Simulation summary

According to r2SCAN meta-GGA, Mg2Mo3O8 (P3m1) has a volume of 11.1 Å³ per atom. As measured, Mg2Mo3O8 (P63mc) has a volume of 10.93 Å³/atom (293 K, diffraction).
At the r2SCAN+rVV10 level, Sn3As4 (P-43m) shows a volume of 27.6 Å³ per atom.
According to r2SCAN+rVV10, ThCl2F2 (P21/m) has a volume of 19.6 Å³ per atom.
According to r2SCAN+U+rVV10, Cs2Cr2Cl3F3 (Cc) has a volume of 24.4 Å³ per atom.
At the DFT (PBE) level, Hf6O9N2 (P1) shows a volume of 12.5 Å³ per atom.
At the r2SCAN+rVV10 level, AgBiTe2 (P63mc) (spin polarization neglected) shows a volume of 32.4 Å³ per atom. As measured, AgBiTe2 (P-3m1) has a volume of 29.89 Å³/atom (diffraction).
According to r2SCAN meta-GGA, Zr5CAs3 (P63/mcm) has a volume of 17.4 Å³ per atom.
According to DFT (PBE), Ti2VRh3As3 (I-4m2) has a volume of 16.9 Å³ per atom.
According to r2SCAN+rVV10, CdSiAs2 (P-4m2) has a volume of 23.7 Å³ per atom.
At the r2SCAN meta-GGA level, BaMg2P2 (P-3m1) shows a volume of 25.1 Å³ per atom.
At the r2SCAN+rVV10 level, BaSc2ZrSe6 (P312) shows a volume of 30.0 Å³ per atom.
According to r2SCAN meta-GGA, Cu2Co3O8 (C2/m) has a volume of 9.4 Å³ per atom.
According to r2SCAN meta-GGA, Li5CrMn3P4 (Cm) has a volume of 15.2 Å³ per atom.
According to DFT (PBE), Cs2Na3InTe4 (C222) has a volume of 40.5 Å³ per atom.
At the HSEsol level, AgBe2BS4 (I-42m) shows a volume of 14.9 Å³ per atom.
At the r2SCAN+rVV10 level, CuTaNbS4 (P3m1) shows a volume of 17.7 Å³ per atom.
According to r2SCAN meta-GGA, AgF2 (Pna21) has a volume of 14.1 Å³ per atom. Measurements on AgF2 (Pbca) find a volume of 13.59 Å³/atom (diffraction).
According to DFT (PBE), RbLa(CO3)2 (Pmc21) has a volume of 15.1 Å³ per atom.
According to r2SCAN meta-GGA, MnAlF5 (Cmcm) has a volume of 12.0 Å³ per atom. Experiment gives it a volume of 12.03 Å³/atom (diffraction).
According to r2SCAN meta-GGA, Gd3PtAl5 (P-62m) has a volume of 21.0 Å³ per atom.
At the r2SCAN+rVV10 level, NaBeP (P213) shows a volume of 17.2 Å³ per atom.
According to r2SCAN meta-GGA, Y2O3 (R-3c) has a volume of 14.6 Å³ per atom. Measurements on Y2O3 (Ia-3) find a volume of 14.89 Å³/atom (diffraction).
According to HSEsol, tetragonal double perovskite Sr2ZnWO6 has a volume of 12.2 Å³ per atom. Experimentally, Sr2ZnWO6 (Fm-3m) has a volume of 12.59 Å³/atom (diffraction).
At the HSE06 hybrid DFT level, LiSbSeS (Cc) shows a volume of 24.2 Å³ per atom.
At the r2SCAN meta-GGA level, AlPO4 (I-4) shows a volume of 15.3 Å³ per atom. Experiment gives it a volume of 12.94 Å³/atom (diffraction).
At the optB86b-vdW level, Li2TeI6 (R-3) shows a volume of 34.5 Å³ per atom.
At the r2SCAN+U level, VSiF6 (R-3) shows a volume of 11.5 Å³ per atom.
According to r2SCAN+rVV10, Na2SnS3 (Cmc21) has a volume of 26.5 Å³ per atom.
At the r2SCAN+rVV10 level, CsVI3 (P63/mmc) shows a volume of 38.0 Å³ per atom. When it is measured, the volume is 38.72 Å³/atom (diffraction).
At the r2SCAN meta-GGA level, K2AgPdF6 (I4/m) shows a volume of 15.6 Å³ per atom.
At the DFT (PBE) level, AlNbO4 (Cmcm) shows a volume of 12.2 Å³ per atom.
According to r2SCAN meta-GGA, Au2Ga2Bi (P63/mmc) has a volume of 21.9 Å³ per atom.